monoclinic SnGe$_{5}$ in C2/m, (110)-oriented surface, H-passivated thin film, t = 7.9 Å; DFT (PBE); distance between the slab's top and bottom atomic planes, not counting H 7.323 Å; shortest distance between non-H atoms 2.463 Å
Ba2Sr2HfZr3O12 in P4mm; DFT (PBEsol); average electron effective mass 0.48 m0
trigonal cadmium(II) telluride in P3m1; HSE06@PBE; calculated largest energy gap near the Fermi level 1.354 eV; calculated ε(lowest unoccupied) − ε(highest occupied) 1.354 eV; vs measured: CdTe (zincblende, F-43m): band gap 1.56 eV (300 K)
hcp elemental iron; DFT (PBEsol) (remark: doubtful); lattice parameter a 2.428 Å; c 3.838 Å; density 9.462 g/cm3; avg. NN distance r$_{NN}$ 2.377 Å; Fe–neighbour distance averaged over the 12 closest atoms 2.403 Å; vs measured: Fe (α bcc, Im-3m): density 7.9 g/cm³
boron nitride, isolated sheet; r2SCANh; calculated electronic band gap 5.80 eV
InGaSe2, Cd substituting for In in a sheet, 25% Cd; HSE06 hybrid DFT (remark: doubtful); ionization energy 6.58 eV
orthorhombic Ca$_{2}$MgPtPd in Imm2, (100)-oriented surface, t$_{film}$ = 8.7 Å; DFT (PBE); D(E) averaged from about 0.2 eV below to about 0.2 eV above E$_{F}$ 0.489 states/eV per atom
cubic strontium titanium oxide in Pm$\bar{3}$m, neutral O vacancy, 40 atoms per supercell; DFT (PBE) (remark: doubtful: the moment doesn't fit the electron count, so bands are partly filled on this k-mesh); total spin moment m$_{s}$ of the cell 1.244 Bohr magnetons; max. atomic spin moment m$_{s}$ 0.139 Bohr magnetons
NaLiTaNbO6 in R3, neutral Li vacancy, 40-atom cell, from the pure elements; DFT (PBEsol); formation energy E$_{f}$ 5.47 eV
α-Al2O3 in R-3c; DFT (PBE); atomic volume 8.7 Å^3/atom; vs measured: volume 8.49 Å³/atom (298 K, diffraction)
cubic PtInGa in F$\bar{4}$3m; DFT (PBEsol); D(E) averaged from about 0.4 eV below to about 0.4 eV above E$_{F}$ 0.432 states/eV per atom
LaRu2P2 in I4/mmm; r2SCAN+rVV10; D(E) averaged from about 0.2 eV below to about 0.2 eV above E$_{F}$ 0.455 states/eV per atom
tetragonal magnesium silver antimonide in I$\bar{4}$m2, S substituting for Sb, +1.2% biaxial strain in the (001) plane, 1/8 doping; PET-OMat-S (machine-learned potential) (remark: doubtful); substitutional energy -0.02 eV
calcia, (001)-cut slab, ca. 14 Å thick, outermost calcium exchanged for strontium; RPBE; electron affinity (EA) 1.07 eV
A15 Zr3Sn in Pm-3n, W substituting for Zr, 1 in 24; MACE-MPA-0 (machine-learned potential); substitutional energy 0.97 eV
hexagonal WMoS$_{2}$Te$_{2}$ in P$\bar{6}$m2, Nb substituting for Mo, substitution level 1/4; PET-OMat-S+D3(BJ) (machine-learned potential); substitutional energy -1.15 eV
cubic HfW in Pm$\bar{3}$m, (110)-oriented surface, t$_{film}$ = 14.0 Å; DFT (PBEsol); calculated electronic band gap 0.00 eV
tetragonal ordered Zr$_{0.5}$Ti$_{0.5}$N in P4/mmm; PET-MAD-S 1.6 (machine-learned potential); ΔE$_{f}$ -1.91 eV/atom
β-niobium subnitride in P$\bar{3}$1m, neutral N vacancy (site 2 of 2), 27-site supercell, μ_N at the N-rich limit; DFT (PBEsol); formation energy E$_{f}$ 4.35 eV
trigonal YbMg$_{2}$Sb$_{2}$ in P$\bar{3}$m1, (0001)-oriented surface, t$_{film}$ = 7.4 Å; DFT (PBE) (remark: doubtful: the gap is so narrow that the bands may be crossed or inverted); calculated minimum direct band gap 0.221 eV
B2 nickel monoaluminide, (110)-oriented surface, t$_{film}$ = 8.2 Å; optB88-vdW; work function 4.99 eV; vs measured: work function 4.81 eV (CsCl structure (B2), (110) face, photoemission low-energy cutoff)
monoclinic Al$_{7}$GaTe$_{3}$Se$_{3}$S$_{2}$ in Pm; r2SCAN+D3(BJ); atomic volume 26.3 Å^3/atom
MnP-type palladium monogermanide, (010)-oriented surface, t$_{film}$ = 8.9 Å; DFT (PBEsol); work function 4.65 eV
Mo$_{4}$Se$_{3}$STe$_{4}$, isolated sheet; DFT-LDA (remark: doubtful); electron affinity (EA) 4.54 eV